Simulation summary

With r²SCAN, we obtain for merenskyite (palladium ditelluride) (-0.75% strain applied along the [0001] axis) a V/N of 25 A^3/atom. Experimentally, unstrained PdTe2 (P-3m1) has a volume of 23.90 Å³/atom (113 K, diffraction). With PET-OMat-S (machine-learned potential), we obtain for CoMo₂Ti₃ (space group P4/mmm) a bulk modulus K of 167 GPa. With mTASK, we obtain for K2FeGeTe4 (space group I-42m) (+1% uniaxial strain along [001]) (remark: doubtful: the run may have ended in a false, metastable or unconverged electronic or spin state) a maximum spin magnetic moment on a single atom of 3.685 μ_B. Calculations on AlHgInSe₄ (space group I-4) with PET-OMAD-S (machine-learned potential) yield a formation energy of -0.6 eV/atom. With GGA-PBEsol, we obtain for BrCl₄Cs₂OTa (space group I4mm) a V/N of 30 A^3/atom. Calculations on InMgPt (space group I4mm) with r²SCAN yield a density of states within about 0.2 eV of the Fermi energy of 0.276 states/eV per atom, a mean carrier speed at the Fermi energy of 9.285 10⁵ m/s, a directionally averaged bare plasma frequency of 6.121 eV, a bare in-plane plasma frequency ω_p,ab of 6.402 eV, a Drude plasma energy ħω_p along the c axis of 5.516 eV and a direction-averaged ρλ of 12.96 10⁻¹⁶ Ω m². With LDA, we obtain for SnS (space group Cmc21) a calculated minimum direct energy gap of 1.055 eV. As measured, SnS (orthorhombic, Pnma) has a smallest direct gap of 1.3 eV. With SCAN, we obtain for Ga₂NSc₆ (space group Fm-3m) (under biaxial strain of +1% in the (001) plane, other dimensions fixed) a density of states within about 0.2 eV of the Fermi energy of 0.916 states/eV per atom. With PET-OMat-S+D3(BJ) (machine-learned potential), we obtain for As₄Ga₄InP (space group R3m) (at p = 2 GPa) a V/N of 23 A^3/atom. Calculations on CdSeTe₅Zn₅ (space group Cm) with Stillinger-Weber (force field) yield a V/N of 28 A^3/atom. Calculations on CrAuSe4 (space group P2/m) with r2SCAN+rVV10 yield a V/N of 22 A^3/atom. With HSE06, we obtain for chalcopyrite CdGeP2 (space group I-42d) a V/N of 22 A^3/atom. Experimentally, CdGeP2 (I-42d) has a volume of 22.15 Å³/atom (diffraction). Calculations on LuN₂O₄Ti₂Y (space group C2) with GGA-PBEsol yield an average ε_∞ of 7.994 and a zero-frequency electronic refractive index (directional average) of 2.827. Calculations on BaCuSe₃Y (space group P2₁/m) with HSE06 yield a calculated bandgap of 1.5 eV. Calculations on FeRh4Ge3 (space group P4/mmm) (on the lattice of FeCo4Ge3) with HSE06 yield a density of states within about 0.2 eV of the Fermi energy of 0.391 states/eV per atom, a spin polarization P close to the Fermi level of -8.37 % and a maximum spin magnetic moment on a single atom of 3.377 μ_B. Calculations on AlOSr₃ (space group Pm-3m) with vdW-DF-C09 yield a formation energy of -1.4 eV/atom. Calculations on Ca₂CuZn₃ (space group R-3m) with GGA-PBEsol yield an elastic stiffness constant C33 of 102.6 GPa, an elastic stiffness constant C44 of 28.74 GPa, a directionally averaged bare plasma frequency of 5.722 eV, a bare in-plane plasma frequency ω_p,ab of 5.941 eV, a Drude plasma energy ħω_p along the c axis of 5.256 eV and a direction-averaged ρλ of 10.83 10⁻¹⁶ Ω m². With evGW@r2SCAN, we obtain for Ba₂Br₆KNa (space group R3) (biaxially strained by +1.5% in the (0001) plane) a calculated minimum direct energy gap of 7.498 eV. With SOGGA11, we obtain for B3 beryllium selenide (at p = 5 GPa) an average ε_∞ of 6.294, a zero-frequency electronic refractive index (directional average) of 2.509 and a linear birefringence (e-ray index minus o-ray index) of 0.000. Measurements on BeSe (F-43m) at ambient pressure find an electronic permittivity of 6.1. Calculations on Ga₄N₂PSb (space group P-4m2) with MACE-MPA-0 (machine-learned potential) yield an elastic stiffness constant C44 of 25.55 GPa, a Poisson's ratio (Hill) of 0.352, a longitudinal wave velocity of the polycrystalline aggregate of 4.258 km s⁻¹, a transverse sound velocity v_t of the polycrystalline aggregate of 2.037 km s⁻¹ and a Debye temperature derived from elastic moduli of 262.2 K. With GGA-PBEsol, we obtain for ZnSiN2 (space group R3m) a hole effective mass (harmonic mean over directions) of 0.575 m_0, an arithmetic mean of the Voigt and Reuss shear moduli of 93.12 GPa, an E_VRH of 239.3 GPa, an elastic stiffness constant C11 of 336.0 GPa and an elastic stiffness constant C12 of 122.5 GPa. With M08-SO, we obtain for BIn₃P₄ (space group Amm2) a calculated minimum direct energy gap of 2.438 eV. Calculations on Nb2GaC MAX phase (space group P63/mmc) with vdW-DF2 yield a density of states within about 0.2 eV of the Fermi energy of 0.505 states/eV per atom. Calculations on tetragonal YOF (space group P4/nmm) (+3% shear strain between [110] and [001]) with r²SCAN (remark: without LO-TO splitting) yield a highest-frequency Γ mode without LO–TO splitting of 548 cm-1.